Simulation summary

## t-barium tetrafluorostannate, sheet, 1-layer
HSE06@PBE results
theoretical band gap: 5.16 eV

## iridium telluride (IrTe$_2$) (P-3m1)
LDA+SOC results
theoretical band gap: 0.00 eV
lab value: IrTe2 (C2/m): band gap = 0 eV (a metal, no gap)

## ordered GaTe$_{0.5}$Se$_{0.5}$ (R3m), 2D slab, 2 monolayers
PBE+D3(BJ) results
theoretical band gap: 0.94 eV
lab value: GaTe0.5Se0.5 (alloy, monoclinic, C2/m): band gap = 1.8 eV (nanostructure, photoluminescence)

## Ru2ZnSi (P4/mmm)
PBEsol results
theoretical band gap: 0.00 eV

## cobalt arsenide (CoAs) (Pnma), (010) facet, 6.9 Å thin film
PW91 results
theoretical band gap: 0.00 eV
lab value: bulk CoAs (Pnma): band gap = 0 eV (metallic, no gap)

## ordered GaP$_{0.25}$Sb$_{0.75}$ (Cm)
PBE results
theoretical band gap: 0.00 eV

## tin cadmium fluoride (SnCd$_2$F$_6$) (I4/mmm), (100) facet, 7.9 Å thin film
PBE results
theoretical band gap: 1.34 eV

## Cd (I4/mmm), (100) facet, 13.4 Å thin film
LDA results
theoretical band gap: 0.00 eV
lab value: bulk Cd (phase not stated): band gap = 0 eV (metallic, no gap)